[DFT-LDA] Sc3FeC4 in Immm: formation energy from the elements = -0.6 eV per atom
[DFT (PBE)] V2CO in P4/mmm, constrained to the V2CN lattice: DOS near EF (about ±0.2 eV) = 0.770 states/eV per atom, Fermi-surface average of vF = 3.420 10⁵ m/s, DOS spin polarization near EF = 9.99 %, largest atomic spin magnetic moment = 0.878 μB
[r2SCAN meta-GGA] thallium bismuth sulfide in P-6m2: calculated band-gap energy = 0.0 eV; vs experimental value: TlBiS2 (R-3m): band gap 0.4 eV
[DFT (PBE)] Tl3Al in P4/mmm: average volume per atom = 28 Å³/atom
[r2SCAN meta-GGA] AlB2-type hafnium diboride: formation energy from the elements = -1.1 eV per atom; vs experimental value: formation enthalpy -80 kcal/mol (298 K)
[DFT-LDA] WAsBr, two-dimensional crystal, ε_biax = -1% in plane: DOS near EF (about ±0.2 eV) = 0.222 states/eV per atom
[DFT (PBEsol)] NiCu5 in C2/m, (001)-plane biaxial strain: -1.5%: DOS near EF (about ±0.2 eV) = 0.407 states/eV per atom, energy relative to the unstrained structure = 6.049 meV/atom, half-trace of the in-plane stress tensor (compression negative) = -5.696 GPa
[DFT-LDA] PbBrI in P3m1, +0.8% biaxial strain in the (0001) plane (remark: without LO-TO splitting): ω_max(Γ) = 130 cm-1
[SevenNet-0 (machine-learned potential)] WSiC2 in P3m1, (0001)-plane biaxial strain: -2%: average volume per atom = 11 Å³/atom
[PBE+U] Gd2Cd3Bi4 in Cmce: largest atomic spin magnetic moment = 7.000 μB
[TPSS] ordered TaMo0.5W0.5Si4 in C222: DOS near EF (about ±0.4 eV) = 0.369 states/eV per atom
[DFT (PBEsol)] Cu5Sn in P-6m2: average volume per atom = 14 Å³/atom
[r2SCAN meta-GGA] AuGaNCl in R3m: average volume per atom = 15 Å³/atom
[DFT (PBE)] NaAuClBr in R3m, constrained to the NaAgClBr lattice (remark: without LO-TO splitting): ω_max(Γ) = 152 cm-1
[HSE06@PBE] KLaO2 in R-3m, +3.6% biaxial (10-10) strain at constant perpendicular cell length: calculated band-gap energy = 5.3 eV
[DFT-LDA] ordered Ge2.5Si0.5N4 in I-4, +2.4% biaxial (001) strain at constant perpendicular cell length (remark: doubtful): harmonic average of the effective mass of holes over crystal directions = 1.500 mₑ
[revPBE+D3(BJ)] BiSbTe3 in Cm (remark: doubtful: it includes the strain energy of another functional's geometry): energy difference ΔE with respect to the P21/m ordered configuration = 0.784 meV/atom
[HSE06@PBE] Sr3Te2O9 in R-3c: calculated smallest direct gap = 4.149 eV
[PBE0@PBE] anatase hafnia in I4_1/amd: calculated smallest direct gap = 7.261 eV; vs experimental value: HfO2 (monoclinic, P21/c): smallest direct gap 5.61 eV (powder, 300 K, diffuse reflectance)
[DFT (PBE)] PbSiBi2 in P3m1: DOS near EF (about ±0.2 eV) = 0.278 states/eV per atom, Fermi-surface average of vF = 6.548 10⁵ m/s
[LAK] RbBiO3 in Pm-3m: DOS near EF (about ±0.2 eV) = 0.337 states/eV per atom
[GFN1-xTB (tight binding)] silicon carbide in P6_3mc, (0001)-plane biaxial strain: -0.5%: electron effective mass = 0.56 mₑ; vs experimental value: unstrained SiC (6H, P63mc): electron mass 0.69 m_e
[DFT-LDA] ordered Cd0.6Zn0.4O in R-3m (remark: doubtful: it includes the strain energy of another functional's geometry): formation energy from the elements = -1.4 eV per atom
[DFT (PBEsol)] alpha-cristobalite silica, (100)-plane biaxial strain: +1%: calculated smallest direct gap = 5.536 eV; vs experimental value: unstrained SiO2 (P42/mnm): optical gap 8.75 eV (single crystal, 290 K, optical absorption threshold)